{"compound": "SnHg2F6", "space_group": "#148", "method": "r2SCAN", "volume per atom [Å³ per atom]": 16.7}
{"compound": "U2GeN2", "space_group": "P-3m1", "method": "PBE", "volume per atom [Å³ per atom]": 17.2}
{"compound": "quadruple perovskite Mn7LaO12", "space_group": "#12", "method": "r2SCAN+U", "volume per atom [Å³ per atom]": 10.5}
{"compound": "V7Cs3O16", "space_group": "#1", "method": "r2SCAN+U", "volume per atom [Å³ per atom]": 15.7}
{"compound": "WCaBa2O6", "space_group": "#87", "method": "PBE", "volume per atom [Å³ per atom]": 15.2, "expt.": "volume 14.76 Å³/atom (diffraction)"}
{"compound": "FeCsO2", "space_group": "#227", "method": "PBE", "volume per atom [Å³ per atom]": 19.4}
{"compound": "NiMgP", "space_group": "#187", "method": "r2SCAN", "volume per atom [Å³ per atom]": 14.8}
{"compound": "Ru2CeB2C", "space_group": "#139", "system": "no spin", "method": "r2SCAN", "volume per atom [Å³ per atom]": 12.6}
{"compound": "MnU2O6", "space_group": "I4/mmm", "method": "r2SCAN+U", "volume per atom [Å³ per atom]": 12.3}
{"compound": "FeBiO3", "space_group": "#62", "method": "r2SCAN+U", "volume per atom [Å³ per atom]": 13.5, "expt.": "FeBiO3 (R3c): volume 12.36 Å³/atom (296 K, diffraction)"}
{"compound": "Li3Fe2Cr2O8", "space_group": "C2/m", "method": "r2SCAN+U", "volume per atom [Å³ per atom]": 9.5}
{"compound": "VNbTi", "space_group": "#129", "method": "r2SCAN", "volume per atom [Å³ per atom]": 16.6}